Simulation summary

Calculations on ordered Hf0.5Ti0.5O2 in I-4m2 (+2.4% biaxial strain in (001), no Poisson relaxation) with HSEsol yield a theoretical band gap Eg of 3.59 eV. As measured, Hf0.5Ti0.5O2 (orthorhombic, Pbcn) has an optical gap of 3.42 eV (film, as deposited, indirect allowed transition, XPS Hf:Ti 0.48:0.52, optical absorption).

Calculations on Na3AsSe3 in P213 ((001) in-plane biaxial strain of +2.4%) with LDA yield a theoretical band gap Eg of 1.90 eV.

Calculations on ordered In0.25Ga0.75Te in P3m1 with HSE06@PBE yield a theoretical band gap Eg of 0.91 eV.

Calculations on alpha-quartz SiO2 in P3221 (-0.5% biaxial strain in the (0001) plane) with r²SCAN yield a theoretical band gap Eg of 6.62 eV. In the lab, unstrained SiO2 (α-quartz, P3121) shows a band gap of 8.9 eV.

With PBE0@PBE, we obtain for ferroelectric sodium nitrite ((100) in-plane biaxial strain of -2.4%) a theoretical band gap Eg of 5.22 eV. In experiments on unstrained NaNO2 (Imm2), the optical gap is 3.14 eV (single crystal, 298 K, approximate, optical absorption edge).

Calculations on AuCuSn2 in Pmma (+1.5% shear deformation between [100] and [001]) with LDA yield a theoretical band gap Eg of 0.00 eV.

With LDA, we obtain for Nb2Ti3N5 in I4/mmm (uniaxially strained by +3% along [100], zero transverse strain) a theoretical band gap Eg of 0.00 eV.

Calculations on InGa2N3 in Cmc21 (-0.5% uniaxial strain along [100]) with GGA-PBEsol yield a theoretical band gap Eg of 0.81 eV.

Calculations on h-boron nitride (+1.6% strain applied along the [11-20] axis) with GGA-PBEsol yield a theoretical band gap Eg of 3.39 eV. Experiment gives unstrained BN (h-BN, P63/mmc) a band gap of 6.1 eV.

Calculations on SnGeO4 in P321 (at 0.5 GPa) with PBEsol+D3 yield a theoretical band gap Eg of 2.36 eV.

With r²SCAN, we obtain for In3Al2P5 in R3m (+2.4% uniaxial strain along [0001], other dimensions held) a theoretical band gap Eg of 1.50 eV. In experiments on In3Al2P5 (alloy, P63mc), the band gap is 2.23 eV (nanostructure, 300 K, photoluminescence).

With WC, we obtain for CrFeAs2 in P-3m1 ((0001) in-plane biaxial strain of +1%) a theoretical band gap Eg of 0.00 eV.

Calculations on ordered Na0.5Li1.5Se in Cmme with GGA-PBE yield a theoretical band gap Eg of 1.69 eV.

With HSE06, we obtain for Sr2ScNbO6 in P4/mmm a theoretical band gap Eg of 1.89 eV.

Calculations on beta-gallium selenide in P63/mmc with GGA-PBEsol yield a theoretical band gap Eg of 0.73 eV. Measurements on it find a band gap of 2.0 eV.

With HSE06@PBE, we obtain for AuPTe2O8 in P2 a theoretical band gap Eg of 1.11 eV.

Calculations on CsCaHfNbO6 in F-43m with revPBE yield a theoretical band gap Eg of 2.55 eV.

With r²SCAN, we obtain for La2YLuO6 in Pm (-3% uniaxial strain along [001]) a theoretical band gap Eg of 4.53 eV.

With GW (G0W0@PBE), we obtain for AgLiClBr in P3m1 a theoretical band gap Eg of 3.92 eV.

With B3LYP, we obtain for GeO2 (germanium dioxide) in P6422 (in the unit cell of TiO2) a theoretical band gap Eg of 3.46 eV. As measured, unstrained GeO2 (rutile, P42/mnm) has a band gap of 4.68 eV (10 K, optical absorption).

With r²SCAN, we obtain for Ni2ZnGe in Fm-3m (at 1.5 GPa) a theoretical band gap Eg of 0.00 eV.

With LAK, we obtain for SnTiO2Se in Pmm2 (remark: doubtful: so small a gap may close between the k-points) a theoretical band gap Eg of 0.10 eV.

With GGA-PBEsol, we obtain for TaZr2TiSi8 in Amm2 a theoretical band gap Eg of 0.00 eV.

Calculations on MgCdZn2O4 in I4/mmm with PBE+D3 yield a theoretical band gap Eg of 0.37 eV.

With GGA-PBEsol, we obtain for an isolated sheet of CuSnO2 (biaxial in-plane strain ε = -0.75%) a theoretical band gap Eg of 0.00 eV.

Calculations on B3NP2 in P3m1 (+1.5% strain applied along the [11-20] axis) with HSE06@PBE yield a theoretical band gap Eg of 1.27 eV.

Calculations on colquiriite LiCAF with HSE06@PBE yield a theoretical band gap Eg of 9.87 eV. When LiCaAlF6 (P-31c) is measured, the band gap is 12.65 eV (Li2ZrF6 type).

Calculations on NbWV2Si4 in Pmm2 (in the unit cell of NbZrV2Si4) with GGA-PBE yield a theoretical band gap Eg of 0.00 eV.

Calculations on ordered Si0.5Ge0.5 in Imm2 ((001) in-plane biaxial strain of -1.5%) with GGA-PBEsol yield a theoretical band gap Eg of 0.00 eV. As measured, Si0.5Ge0.5 (alloy, amorphous) has an optical gap of 1.45 eV (film, hydrogenated a-Si,Ge:H, about 50 at.% Ge, glow discharge, Tauc plot).

Calculations on NbC (niobium carbide) in P63/mmc (in the unit cell of NbN) with AM05 yield a theoretical band gap Eg of 0.00 eV. When unstrained NbC (phase not stated) is measured, the band gap is 0 eV (a metal, no gap).

Calculations on Cd6S3SeTe2 in P3m1 (-1.5% strain applied along the [11-20] axis) with PBE+D3(BJ) yield a theoretical band gap Eg of 0.00 eV.

Calculations on ordered Mg0.5Hg0.5S5 in C2/m with HSE06 yield a theoretical band gap Eg of 0.83 eV.